Simulation summary

With r²SCAN+D3(BJ), we obtain for Ba4AgAs [P2/m] a V/N of 50.9 Å³ per atom.
Calculations on InAl3Sb4 [Pmm2] with PET-OMAD-S+D3(BJ) (machine-learned potential) yield a V/N of 29.4 Å³ per atom.
With DFT-PBEsol, we obtain for stannite Cu2ZnGeS4 [I-42m] (+2.4% uniaxial strain along [001]) a V/N of 18.3 Å³ per atom.
Calculations on HgZnSe2 [Pmc21] with PET-OMat-S (machine-learned potential) yield a V/N of 27.0 Å³ per atom.
Calculations on RbCa2Cl5 [Immm] (at 6 GPa) with r²SCAN+D3(BJ) yield a V/N of 23.0 Å³ per atom.
When InBi (P4/nmm) is measured, the volume is 29.88 Å³/atom (diffraction). With DFT-r2SCAN, we obtain for InBi [F-43m] a V/N of 38.6 Å³ per atom.
With DFT-HSE06, we obtain for CrRu2Sn [R-3m] a V/N of 14.7 Å³ per atom.
With DFT-r2SCAN, we obtain for ZrTa2N [P4/nmm] a V/N of 15.4 Å³ per atom.